First-principles data

| Formula | Symmetry | System | Method | Remark | Result | lab value |
|---|---|---|---|---|---|---|
| CrVOF5 | P1, No. 1 | - | PBE+U | - | cell volume per atom 13.2 Å³ per atom | - |
| lithium zinc thiophosphate | I-4, No. 82 | at 1 GPa | DFT-PBE | without LO-TO splitting | highest phonon wavenumber at q = 0 (without LO–TO splitting) 534 1/cm | - |
| Ca2NiSi2O7 | P-421m, No. 113 | - | PBE+U | - | cell volume per atom 13.1 Å³ per atom | - |
| AlGa2As3 | P3m1, No. 156 | - | DFT (LDA) | - | calculated energy gap 0.76 eV | - |
| HfSn2S5Se | - | nanosheet, +0.75% biaxial strain in its plane | DFT-r2SCAN | - | energy relative to the unstrained structure 1.153 meV atom⁻¹; avg. in-plane σ_2D (tension > 0) 0.680 N/m | - |
| lead selenite | - | nanosheet | HSE06@PBE | - | ionization potential 7.08 eV | - |
| Al4P3As | P-4m2 | - | PET-OMat-S+D3(BJ) (machine-learned potential) | without LO-TO splitting | highest phonon wavenumber at q = 0 (without LO–TO splitting) 468 1/cm | - |
| zinc pyroarsenate | C2/m, No. 12 | -1.2% biaxial strain in the (010) plane | DFT-PBE | - | hole effective mass (harmonic mean over directions) 1.711 m0; energy relative to the unstrained structure 1.726 meV atom⁻¹; mean biaxial stress (tension positive) -1.675 GPa | - |
| magnesium sulphide | P63mc, No. 186 | +2.4% biaxial strain in the (0001) plane, other dimensions held | PET-OMAD-S+D3(BJ) (machine-learned potential) | - | energy relative to the unstrained structure 10.12 meV atom⁻¹; mean biaxial stress (tension positive) 2.952 GPa | - |
| SnSi2Ge3 | I-4m2, No. 119 | +3.6% shear strain between [100] and [001] | DFT-HSE06 | doubtful: it includes the strain energy of another functional's geometry | energy relative to the unstrained structure 5.799 meV atom⁻¹ | - |
| Zr2PbO3 | P-6m2, No. 187 | at 6 GPa | DFT-PBEsol | - | electronic DOS in a window of about ±0.2 eV centered on the Fermi energy 0.483 states/eV per atom | - |
| Zr4CN3 | Pm-3m | - | SCAN | - | electronic DOS in a window of about ±0.2 eV centered on the Fermi energy 0.292 states/eV per atom | - |
| LaScBi2O6 | R3, No. 146 | - | GW (G0W0@PBE) | - | calculated E_g (direct) 4.054 eV | - |
| SiSSe | P3m1, No. 156 | - | DFT (LDA) | doubtful: it includes the strain energy of another functional's geometry | formation energy from the elements -0.53 eV/atom | - |
| ordered Zr0.5Ti0.5MoSi2 | Pmm2, No. 25 | - | DFT-PBEsol | - | electronic DOS in a window of about ±0.2 eV centered on the Fermi energy 0.603 states/eV per atom | - |
| ordered ZnS0.875Se0.125 | P3m1, No. 156 | at 5 GPa | DFT-PBEsol | - | cell volume per atom 18.5 Å³ per atom | - |
| Li5TaO5 | C2/m, No. 12 | - | DFT-r2SCAN | doubtful: it includes the strain energy of another functional's geometry | formation energy from the elements -2.58 eV/atom | - |
| tetragonal zirconium oxysulfide | - | - | DFT-PBE | - | calculated energy gap 0.79 eV | - |
| ordered Ba0.5Sr0.5Hf0.5Zr0.5O3 | P4/nmm, No. 129 | - | SevenNet-l3i5 (machine-learned potential) | - | ΔE vs. F-43m order 1.911 meV atom⁻¹ | - |
| ordered GeZr0.5Ti0.5O3 | I4mm, No. 107 | - | MACE-MPA-0 (machine-learned potential) | - | cell volume per atom 14.2 Å³ per atom | - |
| PbIn2O4 | Ama2, No. 40 | - | DFT-PBEsol | - | calculated E_g (direct) 2.431 eV | - |
| HfPtSe2Te2 | P2/m, No. 10 | - | r2SCAN+rVV10 | doubtful | electronic DOS in a window of about ±0.2 eV centered on the Fermi energy 0.186 states/eV per atom | - |
| ScCu2GaO4 | P-3m1, No. 164 | at 12 GPa | DFT-PBEsol | - | cell volume per atom 11.0 Å³ per atom | - |
| ordered TaW1.5Mo0.5 | Cmm2, No. 35 | - | MACE-MPA-0 (machine-learned potential) | - | formation energy from the elements -0.04 eV/atom | - |
| Ta2NbGe6 | C222 | +3% biaxial strain in the (010) plane | DFT-PBEsol | - | longest Ta–neighbour distance in the first coordination sphere 2.926 Å; relative change in the (010) interplanar spacing -1.318 % | - |
| indium monosulfide | F-43m, No. 216 | - | PBE+D3(BJ) | - | cell volume per atom 30.1 Å³ per atom | InS (Pnnm): volume 23.29 Å³/atom (diffraction) |
| 4H-silicon carbide | - | - | DFT-PBE | - | electron effective mass m* 0.35 m0 | electron mass 0.36 m_e (4H, conductivity) |
| Al4HfZrC5 | R3m | +3% biaxial strain in the (0001) plane | rSCAN | - | electronic DOS in a window of about ±0.4 eV centered on the Fermi energy 0.144 states/eV per atom | - |
| ordered W0.5Mo0.5Al5 | P312, No. 149 | +1% uniaxial strain along [11-20] | MACE-MPA-0 (machine-learned potential) | - | energy relative to the unstrained structure 0.902 meV atom⁻¹; uniaxial stress σ (positive in tension) 1.912 GPa | - |
| GeScSbTe4 | - | sheet | DFT-PBEsol | doubtful | ionization potential 3.70 eV | - |
| 4H-cadmium telluride | - | - | DFT-PBEsol | without LO-TO splitting | highest phonon wavenumber at q = 0 (without LO–TO splitting) 158 1/cm | CdTe (F-43m): highest zone-centre phonon 141 cm⁻¹ (Raman scattering) |
| PbSc2TiO6 | R32, No. 155 | at 6 GPa | DFT-PBE | - | cell volume per atom 12.5 Å³ per atom | - |